DFT results

Compound; Space group; System; Functional; Remark; Result; expt.
Hg₃Cd₃S₃Te₂Se; P31m, No. 157; -; PET-OMAD-S (machine-learned potential); -; volume 29 Å³ per atom; -
Ge₃SSeTe; P3m1, No. 156; (112̄0) surface plane, 9.9 Å thick layer; AM05; -; ionization potential 4.7 eV; -
SnO; Pmn2₁, No. 31; Cl substitutional on O (ClO), 1-in-16 replacement; LDA; doubtful; "net spin moment of the cell 0.442 μB; largest spin moment on one atom 0.090 μB"; -
Cd₄S₂SeTe; R3m, No. 160; neutral Te vacancy (VTe), 32-atom simulation cell; PBEsol; -; "calculated widest gap near the Fermi level 0.481 eV; calculated gap between filled and empty levels 0.481 eV"; -
InBr; Cmcm, No. 63; (010) surface plane, 18.1 Å thick layer; r²SCAN; -; calculated smallest direct gap 1.626 eV; bulk InBr (Cmcm): smallest direct gap 2.33 eV (2 K, polarised reflection)
Al₂GeSiO₇; Cm, No. 8; (010) surface plane, 7.8 Å thick layer; PBEsol; -; electron affinity 4.5 eV; -
GeSi₅N₈; Pm, No. 6; neutral Si vacancy (VSi) (site 2 of 5), 28-atom simulation cell; PBE; -; "mean outward shift of the defect site's first shell of neighbours 0.123 Å; largest shift of a host atom 0.181 Å"; -
CuPt-ordered AlGaAs₂; R3m, No. 160; (112̄0) surface plane, 10.1 Å thick layer; r²SCAN; -; surface energy 0.8 J/m²; -